r2SCAN run on Ta3NbCN3 in Cm, at 6 GPa finished: distance from N to its farthest first-shell neighbor = 2.098 angstrom, relative change in volume ΔV/V_0 = -2.343 %
PBE run on B2 TiRu (remark: without LO-TO splitting) finished: ω_max(Γ) = 220 cm-1
PBEsol run on lanthanum thorium tungsten boride LaThW2B8 in Amm2, orthorhombic, -1.5% biaxial strain in the (001) plane finished: volume per atom = 11 Å^3/atom
r2SCAN run on WMoSiN in Pmm2, orthorhombic, +2% uniaxial strain along [010] finished: near-Fermi-level density of states (DOS, window half-width ≈ 0.2 eV) = 0.396 states/eV per atom, Fermi-surface average of v_F = 3.875 10⁵ m/s
PBEsol run on yttrium aluminum nitride Y3AlN4 in P3m1, trigonal finished: volume per atom = 16 Å^3/atom
PBE run on ordered Sn0.5Ge0.5 in I-4m2, tetragonal, -1% biaxial strain in the (110) plane finished: volume per atom = 23 Å^3/atom
r2SCAN run on Eu2CdZn in P4/mmm, at 2 GPa (remark: doubtful) finished: near-Fermi-level density of states (DOS, window half-width ≈ 0.2 eV) = 1.206 states/eV per atom, Fermi-surface average of v_F = 2.503 10⁵ m/s, electron spin polarization in an energy window around E_F = 59.35 %
MACE-MPA-0 (machine-learned potential) run on cadmium scandium oxide CdSc2O4 in R3m, rhombohedral finished: volume per atom = 14 Å^3/atom
PW91 run on potassium silver chloride K4AgCl5 in Immm, orthorhombic finished: effective mass of electrons = 0.56 m0
PBE run on ordered SnGe0.5Si1.5N4 in Pm, monoclinic, +1.2% uniaxial strain along [001] finished: effective mass of electrons = 0.32 m0
LDA run on Co3Cu4 in R-3m finished: net magnetic moment μ = 0.6 μB per atom
PBE run on 6H-ZnS finished: volume per atom = 20 Å^3/atom [measured: ZnS (8-layer polytype, P63mc): volume = 19.71 Å³/atom (diffraction)]
MACE-MPA-0 (machine-learned potential) run on intermetallic CoCuAl2 in P4/mmm, tetragonal, +3% uniaxial strain along [001] finished: volume per atom = 12 Å^3/atom
rev-vdW-DF2 run on ordered W0.25Mo0.75Se0.25Te1.75 in P3m1, trigonal, +3% uniaxial strain along [11-20] finished: strain energy E_s = 7.665 meV/atom, uniaxial normal stress (compression negative) = 3.236 GPa
PBEsol run on indium telluride In2Te3, two-dimensional structure finished: electron affinity (EA) = 4.2 eV
PBE run on ordered Sc0.6In0.4N in R-3m, rhombohedral, +1.5% biaxial strain in the (0001) plane, other dimensions held finished: strain energy E_s = 7.725 meV/atom, mean in-plane stress σ_∥ (positive = tensile) = 6.580 GPa
PBE run on iron arsenide FeAs in P63/mmc, hexagonal (remark: not the ground state) finished: E_f = -0.1 eV/atom [measured: FeAs (westerveldite, Pnma): formation enthalpy = -43.51 kJ/mol (298.15 K)]
PBE0 run on lead titanium tin oxide Pb3Ti2SnO9 in Pm, monoclinic finished: theoretical band-gap energy = 3.9 eV
r2SCAN run on ordered Mg0.5Zn0.5SnO3 in Cm, monoclinic finished: theoretical band-gap energy = 2.1 eV
PBE+D3(BJ) run on ordered In0.75Ga0.25Se in Pm, monoclinic, -1.2% uniaxial strain along [100] finished: volume per atom = 28 Å^3/atom
PBEsol run on La6CdInC2 in P4/mmm, +2.4% biaxial strain in the (110) plane finished: perpendicular strain ε_⊥ along the (110) normal = -1.814 %
MACE-MPA-0 (machine-learned potential) run on ordered In0.5Al1.5O3 in R3, rhombohedral, +2.4% biaxial strain in the (0001) plane, other dimensions held finished: strain energy E_s = 17.74 meV/atom, mean in-plane stress σ_∥ (positive = tensile) = 11.46 GPa
PBEsol run on CePt2Si2 in P4/nmm finished: lattice constant a = 4.204 angstrom, lattice constant c = 9.755 angstrom, ρ = 11.29 g cm⁻³, average nearest-neighbor distance ⟨d_NN⟩ = 2.572 angstrom [measured: a = 4.25, c = 9.8 Å (powder)]
r2SCAN run on ordered InP0.75As0.25 in Cm, monoclinic finished: distance from indium to the closest atom in its first coordination shell = 2.552 angstrom, distance from In to its farthest first-shell neighbor = 2.630 angstrom